evGW@r2SCAN run on InN3Sc2 (P-3m1), -2.4% biaxial strain in the (0001) plane finished: calculated band gap = 2.22 eV
HSE06 hybrid DFT run on HgNbRh2 (I4/mmm), +1% biaxial strain in the (001) plane finished: calculated band gap = 0.00 eV
OFR2 run on FeSe (P63/mmc) finished: calculated band gap = 0.00 eV
DFT-LDA run on Ag2AuZn (C2/m) finished: calculated band gap = 0.00 eV
vdW-DF3-opt1 run on AlCu2Pt (P4/mmm), on the lattice of NiCu2Al finished: calculated band gap = 0.00 eV
HSE06 hybrid DFT run on Cu3Ir2Pt (P-6m2), +2.25% biaxial strain in the (0001) plane, other dimensions held finished: calculated band gap = 0.00 eV
WC run on delafossite AgAlO2 (R-3m) finished: calculated band gap = 1.43 eV [experimental value: band gap = 3.2 eV (3-layer polytype, powder, diffuse reflectance)]
DFT-LDA run on PbSSeSn (Pmm2) finished: calculated band gap = 0.00 eV